{"formula": "α-MoO3", "sg": "No. 62", "xc": "BEEF-vdW", "remark": "without LO-TO splitting", "top zone-centre optical mode [cm^-1]": 1014, "experiment": "highest zone-centre phonon = 996 cm⁻¹ (orthorhombic alpha, 300 K, micro-Raman)"}
{"formula": "zinc-blende AlAs", "sg": "F-43m", "xc": "vdW-DF-cx", "remark": "without LO-TO splitting", "top zone-centre optical mode [cm^-1]": 352, "experiment": "highest zone-centre phonon = 363 cm⁻¹ (zinc blende, Raman)"}
{"formula": "cubic CrN", "xc": "PBE", "remark": "without LO-TO splitting", "top zone-centre optical mode [cm^-1]": 524, "experiment": "CrN (Fm-3m): highest zone-centre phonon = 403 cm⁻¹ (film, 300 K, far-infrared ellipsometry)"}
{"formula": "CaWO4", "sg": "No. 88", "xc": "SCAN", "remark": "without LO-TO splitting", "top zone-centre optical mode [cm^-1]": 935, "experiment": "highest zone-centre phonon = 912 cm⁻¹ (scheelite, quoted from earlier observation)"}
{"formula": "NaCl-type RbI", "xc": "AM05", "remark": "without LO-TO splitting", "top zone-centre optical mode [cm^-1]": 63, "experiment": "RbI (Fm-3m): highest zone-centre phonon = 76 cm⁻¹ (film, far-infrared transmission)"}
{"formula": "geikielite (MgTiO3)", "sg": "No. 148", "xc": "r2SCAN0", "remark": "without LO-TO splitting", "top zone-centre optical mode [cm^-1]": 744, "experiment": "highest zone-centre phonon = 714 cm⁻¹ (powder, 293 K, Raman spectroscopy)"}
{"formula": "zinc-blende InP", "sg": "F-43m", "xc": "PBE0", "remark": "without LO-TO splitting", "top zone-centre optical mode [cm^-1]": 302, "experiment": "highest zone-centre phonon = 308.2 cm⁻¹ (zincblende, 4.2 K, quoted from earlier work)"}
{"formula": "Li2ZrF6", "sg": "P-31m", "xc": "RPBE", "remark": "without LO-TO splitting", "top zone-centre optical mode [cm^-1]": 538}
{"formula": "calcite-type FeBO3", "sg": "R-3c", "xc": "r2SCAN+D4", "remark": "without LO-TO splitting", "top zone-centre optical mode [cm^-1]": 1220}
{"formula": "rock-salt LiCl", "sg": "Fm-3m", "xc": "SCAN", "remark": "without LO-TO splitting", "top zone-centre optical mode [cm^-1]": 199, "experiment": "LiCl (Fm-3m): highest zone-centre phonon = 201 cm⁻¹ (film, far-infrared transmission)"}
{"formula": "zircon-type ScPO4", "sg": "No. 141", "xc": "PET-MAD, harmonic, on a structure that the potential relaxed and DFT didn't", "remark": "without LO-TO splitting", "top zone-centre optical mode [cm^-1]": 1037}
{"formula": "ZnMn2O4", "sg": "No. 141", "xc": "SCAN", "remark": "without LO-TO splitting", "top zone-centre optical mode [cm^-1]": 675, "experiment": "highest zone-centre phonon = 679 cm⁻¹ (tetragonal spinel, ceramic, 300 K, micro-Raman scattering)"}
{"formula": "sulvanite Cu3VS4", "sg": "P-43m", "xc": "optB86b-vdW", "remark": "without LO-TO splitting", "top zone-centre optical mode [cm^-1]": 436}
{"formula": "V2AlC MAX phase", "sg": "No. 194", "xc": "HSEsol", "remark": "without LO-TO splitting", "top zone-centre optical mode [cm^-1]": 738}
{"formula": "3R-CuGaO2", "xc": "r2SCAN+D3", "remark": "without LO-TO splitting", "top zone-centre optical mode [cm^-1]": 735, "experiment": "highest zone-centre phonon = 729 cm⁻¹ (rhombohedral delafossite, Raman spectroscopy)"}
{"formula": "β-Nb3Br8", "xc": "r2SCAN+D4", "remark": "without LO-TO splitting", "top zone-centre optical mode [cm^-1]": 306, "experiment": "highest zone-centre phonon = 310 cm⁻¹ (300 K, polarized Raman scattering)"}
{"formula": "AgGaTe2", "sg": "I-42d", "xc": "SCAN", "remark": "without LO-TO splitting", "top zone-centre optical mode [cm^-1]": 202}
{"formula": "rutile SnO2", "sg": "No. 136", "xc": "r2SCAN+D3", "remark": "without LO-TO splitting", "top zone-centre optical mode [cm^-1]": 772, "experiment": "highest zone-centre phonon = 776 cm⁻¹ (rutile, single crystal, B2g, Raman)"}
{"formula": "AlTi4N3", "sg": "P63/mmc", "xc": "r2SCAN+D4", "remark": "without LO-TO splitting", "top zone-centre optical mode [cm^-1]": 620, "experiment": "highest zone-centre phonon = 592 cm⁻¹ (300 K, Raman scattering)"}
{"formula": "zinc-blende HgSe", "sg": "F-43m", "xc": "revPBE", "remark": "without LO-TO splitting", "top zone-centre optical mode [cm^-1]": 101, "experiment": "highest zone-centre phonon = 133 cm⁻¹ (90 K, Raman scattering)"}
{"formula": "B1 LiH", "xc": "LDA", "remark": "without LO-TO splitting", "top zone-centre optical mode [cm^-1]": 648, "experiment": "highest zone-centre phonon = 592.4 cm⁻¹"}
{"formula": "cubic BP", "xc": "PET-MAD, harmonic, on a structure that the potential relaxed and DFT didn't", "remark": "without LO-TO splitting", "top zone-centre optical mode [cm^-1]": 802, "experiment": "highest zone-centre phonon = 794 cm⁻¹ (zinc blende, 300 K, Raman scattering)"}
{"formula": "1T-ZrSe2", "sg": "P-3m1", "xc": "SCAN", "remark": "without LO-TO splitting", "top zone-centre optical mode [cm^-1]": 249}
{"formula": "MgFe2O4", "sg": "No. 74", "xc": "rVV10", "remark": "without LO-TO splitting", "top zone-centre optical mode [cm^-1]": 607}